First-principles data

crystal, symmetry, method, remark, result, expt.
tetragonal Au2Mn, I4/mmm, PET-OMat-S (machine-learned potential), -, lowest optical phonon frequency at Γ (imaginary shown as negative) 101.2 cm-1, -
trigonal Zn2CaBaGe2, P-3m1, HSEsol, without LO-TO splitting, ω_max(Γ) 222 cm-1, -
InGa3PAs3, Pmm2, M08-HX, -, calculated E_gap 3.71 eV, -
orthorhombic Cu2SiS3, Cmc21, HSE06, -, calculated E_gap 2.49 eV, Cu2SiS3 (Cc): band gap 2.56 eV (powder)